Formula	Symmetry	System	Method	Remark	Computed smallest direct gap [eV]	experiment
monoclinic ordered MoS0.25Se1.5Te0.25	Pm	+4.5% uniaxial strain along [010], other dimensions held	GFN1-xTB (tight binding)	doubtful: it relaxed to a cell whose proportions differ from the given one's by over 8%	0.926	-
Ba4HfO6	R-3c	-0.5% biaxial strain in the (0001) plane	PBE0@PBE	-	5.408	-
HfTiZr2S8	C222	+3% biaxial strain in the (100) plane	LAK	-	0.670	-
trigonal GeTiO4	P-3m1	-	HSE03	-	4.359	-
tetragonal PbTiSr2O6	P4/mmm	-	r2SCAN	-	1.538	-
LiLa4AuO8	Cmmm	-	r²SCAN+D3(BJ)	-	2.083	-
tetragonal ordered PbHf0.5Ti0.5O3	P4mm	-	GW (G0W0@PBE)	-	3.260	-
2H-WSe2	-	+1.5% biaxial strain in the (0001) plane, other dimensions held	rev-vdW-DF2	-	1.349	WSe2 (P63/mmc): smallest direct gap = 1.69 eV (as the energy of the A exciton, extrapolated to 0 K, by reflectance contrast spectroscopy, on a flake 20 nm thick)
AlN	P-6m2	started as P-6m2	r²SCAN+rVV10	-	2.430	AlN (F-43m): smallest direct gap = 5.93 eV (film, spectroscopic ellipsometry)
trigonal AgNa2I3	P-3m1	-0.8% biaxial strain in the (0001) plane	PBEsol	-	2.351	-
monoclinic ordered W0.5Mo0.5S2	Cm	-	HSE06@PBE	-	1.775	W0.5Mo0.5S2 (alloy, P63/mmc): smallest direct gap = 1.85 eV (photoluminescence)
cubic LiCs2SbI6	Fm-3m	at 6 GPa	WC	-	2.094	-
monoclinic PbSnGe3SiN8	Pm	-	optB88-vdW	-	0.735	-
tetragonal TaO2F	P4/mmm	+1.5% uniaxial strain along [110], other dimensions held	HSE06@PBE	-	4.258	unstrained TaO2F (perovskite-type with empty A site, Pm-3m): band gap = 4.1 eV (powder, diffuse reflectance)
orthorhombic YF3	Pnma	+1.5% biaxial strain in the (001) plane	HSE06@PBE	-	9.998	-
hexagonal ordered W0.5Mo0.5Te2	P-6m2	-2.4% biaxial strain in the (0001) plane	HSE06@PBE	-	1.552	-
orthorhombic Na6Cl5I	Cmmm	-	PBEsol	-	4.463	-
cubic K3As	Fm-3m	+2% biaxial strain in the (110) plane	GLLB-SC	-	2.650	-
Sb2SeTe2	R3m	+0.5% uniaxial strain along [1-100]	HSE06	-	0.308	unstrained Sb2SeTe2 (R-3m): band gap = 0.34 eV (296 K, optical transmission)
orthorhombic Pb2SbTaO6	Amm2	-	HSE06@PBE	-	1.680	-
rhombohedral MgO2	R-3m	+3.6% shear strain between [1-100] and [0001]	LDA	-	2.530	MgO2 (Pa-3): optical gap = 4.41 eV (nanostructure, UV-Vis absorption)
rhombohedral ZrAl2PbO6	R32	at 4.5 GPa	PBE	-	2.669	-
trigonal GeSi5	P3m1	-	PBEsol0	-	2.808	-
monoclinic Pb2Se2VO8Cl	P2_1	-	HSE06	-	2.552	-